When Y<sub>2</sub>CoGe<sub>2</sub>O<sub>8</sub> in P1 is calculated with r²SCAN, the net spin moment is 0.00 Bohr magnetons per atom.
We ran PBEsol+D3(BJ) on ordered In<sub>0.25</sub>Ga<sub>0.75</sub>P<sub>0.75</sub>Sb<sub>0.25</sub> in Pmm2 (remark: doubtful: it includes the strain energy of another functional's geometry) and found that its heat of formation is -0.18 eV atom⁻¹.
In experiments on unstrained Ta2O5 (Amm2), the band gap is 4.0 eV (powder, diffuse reflectance). We ran GLLB-SC on tantalum(V) oxide (Ta<sub>2</sub>O<sub>5</sub>) in Cmmm (-3.6% isotropic strain within the (001) plane) and found that its theoretical lowest direct band-gap energy E<sub>dir</sub> is 4.978 eV.
When HfWTi<sub>2</sub>O<sub>8</sub> in Imm2 (ε_[010] = -1.6%, uniaxial) is calculated with r²SCAN, the largest local magnetic moment (spin contribution) is 1.152 Bohr magnetons, the strain-induced change in total energy is 3.463 meV per atom and the applied uniaxial stress (σ > 0 for tension) is -5.993 GPa.
When Li<sub>2</sub>BiAsF<sub>12</sub> in P-1 is calculated with GGA-PBEsol, the theoretical lowest direct band-gap energy E<sub>dir</sub> is 2.581 eV.
We ran AM05 on tungsten dinitride (WN<sub>2</sub>) in P6<sub>3</sub>/mmc and found that its compression modulus is 379 GPa.
We ran PBE+U on Cu<sub>2</sub>MnSiO<sub>4</sub> in Pc and found that its net spin moment is 0.62 Bohr magnetons per atom.
When GaAlO<sub>3</sub> in Cm (-3% isotropic strain within the (010) plane) is calculated with MACE-MPA-0 (machine-learned potential), the mean atomic volume is 9.9 Å³ per atom.
We ran GGA-PBEsol on aluminium (Al) and found that its total DOS at the Fermi energy is 0.415 states/eV per atom and its mean Fermi speed is 14.28 10⁵ m/s.
We ran r²SCAN+rVV10 on LiAgCl2 in R-3m and found that its mean atomic volume is 18.7 Å³ per atom.
Experiment gives LaTaO4 (P21/c) a volume of 13.59 Å³/atom (diffraction). We ran GGA-PBE on monoclinic lanthanum orthotantalate in P2<sub>1</sub>/c and found that its mean atomic volume is 14.0 Å³ per atom.
When Ni2In-type MnPtGa ((10-10)-layered antiferromagnetic order) is calculated with GGA-PBE, the DOS near E<sub>F</sub> (about ±0.4 eV) is 0.614 states/eV per atom, the largest local magnetic moment (spin contribution) is 3.467 Bohr magnetons and the energy relative to the FM-initialized state is 42.08 meV per Mn atom.